Computed values

AsIn$_{4}$N$_{3}$ in No. 6, same cell size and shape as In$_{4}$N$_{3}$P by HSE06 hybrid DFT -> calculated band gap 0.0 eV
chalcopyrite BCuS$_{2}$ by DFT-LDA -> calculated smallest direct gap 1.655 eV; vs expt.: optical gap = 3.61 eV (at an unstated temperature, by diffuse reflectance, on a powder)
CN$_{4}$Ta$_{2}$Ti$_{3}$ in No. 187 by BEEF-vdW (remark: doubtful) -> formation energy -1.1 eV/atom
Mg3ZnTe4 in P-43m by PET-OMat-S+D3(BJ) (machine-learned potential) -> energy of mixing from ZnTe and MgTe in the F-43m structure 12.32 meV/atom
NTaTi in No. 164 by OFR2 -> volume 13 Å³/atom
Cs2HfCl4Br2 in I4/mmm by r2SCAN meta-GGA -> calculated smallest direct gap 4.123 eV
Sc5AuS8 in F-43m by DFT-LDA -> mean electron effective mass 0.33 m_e
GaKPo$_{2}$ in No. 140 by PET-MAD-S 1.6 (machine-learned potential) -> formation energy -0.7 eV/atom
Hf$_{6}$In$_{3}$Nb$_{2}$V in No. 65 by PET-OMat-S (machine-learned potential) -> lowest optical phonon at the zone centre (negative if imaginary) 45.58 cm⁻¹
NiPt$_{4}$ in No. 87 by DFT (PBEsol) -> volume 14 Å³/atom
PbS$_{6}$SeZn$_{6}$ in No. 160 by PET-OMat-S (machine-learned potential) -> formation energy -0.7 eV/atom
Ba$_{2}$Nb$_{2}$O$_{7}$ in No. 12 by HSE06 hybrid DFT -> volume 20 Å³/atom
Cr$_{2}$MnMo$_{3}$V$_{6}$ in No. 65, uniaxial [010] strain of +2.4%, laterally clamped by SCAN+rVV10 -> density of states within about 0.4 eV of the Fermi level 0.784 states/eV per atom
BCoZn in No. 129 by DFT (PBEsol) -> volume 10 Å³/atom
Ba$_{2}$SSe in No. 123 by MS2 -> volume 35 Å³/atom
F$_{6}$InSbV in No. 143 by DFT-LDA (remark: doubtful) -> hole mass (harmonic mean over directions) 5.947 m_e
BaIn$_{2}$ in No. 191 by DFT (PBEsol) -> elastic constant C13 23.06 GPa, elastic constant C33 27.36 GPa, elastic constant C44 19.65 GPa, Poisson's ratio (Hill average) 0.253, longitudinal speed of sound in a polycrystal 3.065 km/s, transverse speed of sound in a polycrystal 1.762 km/s
Cs$_{4}$CuKO$_{2}$Se in No. 123 by DFT (PBEsol) (remark: doubtful) -> hole mass (harmonic mean over directions) 2.013 m_e
O$_{8}$SiSn$_{6}$ in No. 216 by DFT (PBEsol) -> Poisson's ratio (Hill average) 0.285, longitudinal speed of sound in a polycrystal 3.657 km/s, transverse speed of sound in a polycrystal 2.005 km/s, elastic Debye temperature 253.2 K
Mg$_{2}$SeTe in No. 160, under biaxial strain of -3.6% in the (0001) plane by HSE06 hybrid DFT -> calculated band gap 2.4 eV
Sr2ScTaO6 in R-3 by r2SCAN+D3(BJ)-ATM (remark: without LO-TO splitting) -> highest zone-center phonon frequency 847 cm-1
BGaTa$_{2}$ in No. 160, same cell size and shape as Ta$_{2}$GaC by HSE06 hybrid DFT -> calculated band gap 0.0 eV
Au$_{4}$BaPt in No. 65 by SevenNet-0 (machine-learned potential) -> lowest optical phonon at the zone centre (negative if imaginary) 19.83 cm⁻¹
Co$_{4}$Si in No. 87, -1.5% [001] uniaxial strain by r2SCAN meta-GGA -> density of states within about 0.2 eV of the Fermi level 0.737 states/eV per atom, spin polarisation near the Fermi level -53.79 %, largest spin moment on one atom 1.666 μB, energy relative to the unstrained cell 1.204 meV/atom, uniaxial stress, positive in tension -2.142 GPa